Tb2MgGe2 [#127] was studied in PBEsol (remark: 4f moments left out), where its net magnetic moment μ equals 0.0 μB/atom. barium zirconium borate (BaZr(BO3)2) [#148] was studied in r2SCAN, where its mean atomic volume equals 13 Å³/atom. When BaZr(BO3)2 (R3c) is measured, the volume is 13.07 Å³/atom (diffraction). Within r2SCAN, ordered Mg0.5Zn0.5 [#51] is found to have a mean atomic volume of 17 Å³/atom. Within r2SCAN, the Ne interstitial in Co8Ni3 [#12] is found to have a volume change on inserting one Ne atom of 19.0 Å3 and a total magnetic moment of the cell with one extra Ne atom relative to the pristine cell of 0.95 μ_B. Sc2SbTe [#194] was studied in r2SCAN, where its ρ_calc equals 5.51 g/cm^3, its energy relative to competing phases equals -14 meV per atom, its E_coh per atom equals 4.48 eV atom⁻¹ and its total DOS at the Fermi energy equals 0.63 per eV per atom. Ag6(TeO6)(O2) [#148] was studied in HSE06, where its calculated bandgap energy equals 0.7 eV. Within r2SCAN, the (1 1 -2) face of La2RhAu [#11] is found to have a work function Φ of 3.0 eV. Within r2SCAN, the (121) surface of YCr2B6 [Immm] (no spin) is found to have a surface energy γ of 2.3 J/m^2. Within r2SCAN, K3AlTe3 [#14] is found to have an electronic contribution to the dielectric constant from r2SCAN of 4.09. Within r2SCAN, the (1 1 2) face of Ba2CuIrO6 [#87] is found to have a surface energy γ of 0.9 J/m^2. Within r2SCAN+rVV10, BaGa [R-3m] is found to have an exfoliation energy per unit area of 44.2 meV Å⁻². Within r2SCAN+rVV10, averaged at 300 K, ZrNbO4F [#17] is found to have a mean hole effective mass mh* of 2.04 m0.